First-principles data

Fe2Co3Ni3 (space group Pmmm) by GGA-PBE (remark: doubtful: it includes the strain energy of another functional's geometry) -> ΔEf -0.04 eV/atom
zinc-blende AlAs (space group F-43m), (001) in-plane biaxial strain of +1.5%, no out-of-plane cell relaxation by GGA-PBE -> calculated E_gap 1.45 eV [experiment: unstrained AlAs (F-43m): band gap 2.23 eV (4 K)]
MnFe2Ni9 (space group P4/mmm), +1.6% (001) biaxial strain by GGA-PBEsol -> magnetic moment per atom 1.20 μB per atom
ScMn2F8 (space group I-42m) by PBE+U -> largest single-site spin moment (m_max) 4.340 μ_B
Mn4O3S3 (space group R32), +3% biaxial strain in the (0001) plane, other dimensions held by GGA-PBE -> magnetic moment per atom 0.00 μB per atom
YYbAl2O6 (space group P-3m1) by SevenNet-0 (machine-learned potential) -> ΔEf -2.97 eV/atom
KSbN2O8 (space group R-3) by PBEsol0 -> calculated E_gap 4.53 eV
Li6TeO6 (space group R-3), +3.6% biaxial strain in the (0001) plane by HSE06@PBE -> calculated min. direct gap 4.910 eV
HfSi5Ge6 (space group P-4m2) by GGA-PBE (remark: doubtful: it includes the strain energy of another functional's geometry) -> ΔEf 0.17 eV/atom
Nb4V2As5 (space group Ibam) by GGA-PBE -> largest single-site spin moment (m_max) 0.000 μ_B
InAl3O6 (space group R-3) by GGA-PBEsol -> ΔEf -2.61 eV/atom
CoCu (space group Fd-3m) by GGA-PBE (remark: doubtful: it includes the strain energy of another functional's geometry) -> E − E(R-3m ordering) -5.625 meV per atom
Cd2AsBr, sheet by DFT-LDA (remark: doubtful: the k-mesh, or the interpolation on it, may be too coarse) -> minimum optical phonon frequency ω_min at the Γ point (imaginary modes negative) 31.42 cm-1
Nb8As3P5 (space group Cm), +1% (001) biaxial strain by PET-OMat-S (machine-learned potential) -> volume 17.0 Å³/atom
MgCd2Hg3Se6 (space group P3m1), +3% uniaxial strain along [1-100], other dimensions held by GGA-PBEsol -> mean distance to the closest neighbouring atom 2.651 angstrom, minimum first-shell coordination distance d_min of Se 2.604 angstrom, maximum first-shell bond length around selenium 2.689 angstrom
TaSi4C5 (space group Imm2) by r²SCAN -> volume 11.0 Å³/atom
WMoS4, atomically thin sheet, in-plane strain: +0.5%, biaxial by HSE06@PBE -> calculated E_gap 2.21 eV
B2 NiGa (space group Pm-3m), -1% (110) biaxial strain by GGA-PBEsol -> volume 11.7 Å³/atom [experiment: unstrained NiGa (Pm-3m): volume 12.09 Å³/atom (diffraction)]
anatase TiO2, anatase polymorph as input by GW (G0W0 from PBE) -> calculated E_gap 3.58 eV [experiment: band gap 3.2 eV (anatase, bulk)]
B1 MgO by GW (G0W0 from PBEsol) -> calculated min. direct gap 7.366 eV [experiment: band gap 7.7 eV (rock salt)]
Pt6GeSi2 (space group P-6), uniaxial strain ∥ [0001]: +2% by r²SCAN -> mean transverse strain ε_trans -0.708 %
TaV (space group Cmmm) by vdW-DF-cx -> electronic DOS in a window of about ±0.2 eV centered on the Fermi energy 1.641 states/eV per atom, Fermi-surface average of vF 4.029 10⁵ m/s
Hf3TaSe8, atomically thin sheet by GGA-PBEsol -> electronic DOS in a window of about ±0.2 eV centered on the Fermi energy 0.335 states/eV per atom
PbSnF4 (space group R-3m) by GGA-PBEsol -> volume 16.6 Å³/atom